DFT results

cubic ZnS(110) on a ZnSnF6(01-12) substrate | r²SCAN+rVV10 with HSE06 band edges | valence band step from ZnSnF6 to ZnS 3.92 eV | conduction band step from ZnSnF6 to ZnS 1.00 eV
Al2TiO5(010) on SrGd2O4(001) | r²SCAN+rVV10 | work per unit area to separate the interface into two free surfaces 2.00 J m-2 | shortest interfacial contact distance 1.81 Å | dipole potential step across the interface 2.14 eV
β-MgPd3 (Pm-3m, no. 221) | r²SCAN | density ρ 9.39 g/cm^3 | decomposition energy (negative if stable) 8 meV/atom | cohesive energy E_c 3.97 eV/atom | total DOS at the Fermi energy 0.91 per eV per atom
Nb(110) on MoP(10-10) | r²SCAN+rVV10 | work per unit area to separate the interface into two free surfaces 4.62 J m-2 | shortest interfacial contact distance 2.39 Å | contact potential difference -0.719 eV
Fm-3m CaF2(110) on I-42d CuBSe2(101) | r²SCAN+rVV10 with HSE06 band edges | valence band step from CuBSe2 to CaF2 -4.45 eV | conduction band step from CuBSe2 to CaF2 2.70 eV
orthorhombic strontium metaplumbate (Pnma, no. 62) | r²SCAN | shear modulus G 57 GPa | Young's modulus 148 GPa
MgO(100) on BaCeO3(001) | r²SCAN+rVV10 | work per unit area to separate the interface into two free surfaces 0.867 J m-2 | shortest interfacial contact distance 2.07 Å | dipole potential step across the interface 0.345 eV
PbHfO4 (I41/a) | DD-r²SCANH with spin-orbit coupling | E_g^dir − E_g (DD-r2SCANH) 0.00 eV
theta-copper dialuminide | r²SCAN | bulk elastic modulus 115 GPa; vs experimental value: bulk modulus 117 GPa (powder, equation of state fit)
Pm-3m KMgF3(100) on I4/mmm BaO2(001) | r²SCAN+rVV10 with HSE06 band edges | valence band step from BaO2 to KMgF3 -3.50 eV | conduction band step from BaO2 to KMgF3 2.44 eV
GaS(0001) on a cubic HfO2(111) substrate | r²SCAN+rVV10 with HSE06 band edges | valence band step from HfO2 to GaS 1.22 eV | conduction band step from HfO2 to GaS -1.93 eV
Pm-3m SrTiO3(100) on P42/ncm AuI(001) | r²SCAN+rVV10 | work per unit area to separate the interface into two free surfaces 0.352 J m-2 | shortest interfacial contact distance 3.01 Å | dipole potential step across the interface -0.755 eV